With r2SCAN meta-GGA, we obtain for Bi1 O2 (C2/c) a calculated direct band gap of 1.75 eV and a calculated energy gap including spin-orbit interaction of 1.64 eV. In the lab, it shows an optical gap of 2.0 eV (monoclinic, powder, UV-Vis diffuse reflectance) and a band gap of 2.0 eV (powder). With r2SCAN meta-GGA, we obtain for Ag2 Ge1 O3 (P2<sub>1</sub>2<sub>1</sub>2<sub>1</sub>) a calculated direct band gap of 0.51 eV. Calculations on F4 Mn1 (Cmce) with r²SCAN+U+rVV10 yield a calculated direct band gap of 1.66 eV. Calculations on Bi3ScS6 (R-3) with r²SCAN+rVV10 yield a calculated direct band gap of 1.95 eV and a calculated energy gap including spin-orbit interaction of 1.43 eV. With r2SCAN meta-GGA, we obtain for In1 O3 Si1 (P-31m) a calculated direct band gap of 3.56 eV. With r2SCAN meta-GGA, we obtain for monteponite (CdO) a calculated direct band gap of 1.45 eV. Measurements on it find a smallest direct gap of 2.3 eV (rocksalt, optical band gap). Calculations on Mo2 O8 Zr1 (C2/c) with r2SCAN meta-GGA yield a calculated direct band gap of 3.40 eV. With r²SCAN+rVV10, we obtain for Ga2Sn3Cl8 (C2/m) a calculated direct band gap of 2.45 eV and a calculated energy gap including spin-orbit interaction of 2.41 eV. With r²SCAN+U, we obtain for Mo2 O12 Y5 (C2) a calculated direct band gap of 1.25 eV. With r²SCAN+rVV10, we obtain for ordered ZnSnAs<sub>1.5</sub>P<sub>0.5</sub> (C2) a calculated direct band gap of 0.58 eV and a calculated energy gap including spin-orbit interaction of 0.51 eV. With r2SCAN meta-GGA, we obtain for ordered Ga<sub>0.25</sub>Al<sub>0.75</sub>N (Cm) a calculated direct band gap of 4.10 eV. In experiments on Ga0.25Al0.75N (alloy, wurtzite, P63mc), the band gap is 5.25 eV (film, 300 K, deep-UV photoluminescence). Calculations on Cd4Te3Se (R3m) with r²SCAN+rVV10 yield a calculated direct band gap of 0.78 eV and a calculated energy gap including spin-orbit interaction of 0.52 eV. Calculations on wolframite-type ScTaO<sub>4</sub> with r2SCAN meta-GGA yield a calculated direct band gap of 4.66 eV and a calculated energy gap including spin-orbit interaction of 4.65 eV. With r²SCAN+rVV10, we obtain for CdZnSn2As4 (I-4) a calculated direct band gap of 0.15 eV and a calculated energy gap including spin-orbit interaction of 0.06 eV. With HSE06 hybrid DFT, we obtain for a statistically disordered mixed crystal of Y<sub>0.754</sub>Ho<sub>0.246</sub>N (Fm-3m) (remark: 4f levels left out) a calculated direct band gap of 1.51 eV and a calculated E<sub>g</sub> bowing factor of -0.01 eV. With r²SCAN+rVV10, we obtain for C8H7Co2O6P (Cc) a calculated direct band gap of 1.47 eV. With r²SCAN+rVV10, we obtain for C<sub>7</sub>H<sub>7</sub>N<sub>2</sub>NdO<sub>8</sub> (P-1) (remark: 4f levels left out) a calculated direct band gap of 3.18 eV. With r²SCAN+rVV10, we obtain for H6 K2 O6 Pt1 (P-3) a calculated direct band gap of 3.10 eV and a calculated energy gap including spin-orbit interaction of 3.06 eV. With HSE06 hybrid DFT, we obtain for a statistically disordered mixed crystal of SrAg<sub>0.25</sub>Cu<sub>0.75</sub>As (P6<sub>3</sub>/mmc) a calculated direct band gap of 0.83 eV and a calculated E<sub>g</sub> bowing factor of -0.34 eV. With r²SCAN+rVV10, we obtain for rocksalt CaTe (Fm-3m) a calculated direct band gap of 3.01 eV and a calculated energy gap including spin-orbit interaction of 1.60 eV. As measured, CaTe (Fm-3m) has an optical gap of 4.1 eV. Calculations on ScUS4 (C2/m) with r²SCAN+rVV10 yield a calculated direct band gap of 1.04 eV and a calculated energy gap including spin-orbit interaction of 0.85 eV. With r2SCAN meta-GGA, we obtain for Ba2 Ca1 Mo1 O6 (Fm-3m) a calculated direct band gap of 2.55 eV. With r²SCAN+rVV10, we obtain for At2 Ti1 (P-3m1) a calculated direct band gap of 0.91 eV and a calculated energy gap including spin-orbit interaction of 0.69 eV. Calculations on WMoSe4 (P-6m2) with r²SCAN+rVV10 yield a calculated direct band gap of 1.36 eV and a calculated energy gap including spin-orbit interaction of 0.96 eV. In the lab, Mo0.5W0.5Se2 (monolayer, P63/mmc) shows an optical gap of 1.57 eV (monolayer, 300 K, photoluminescence). In the lab, WMoSe4 (alloy, P63/mmc) shows a smallest direct gap of 1.56 eV (optical absorption at room temperature).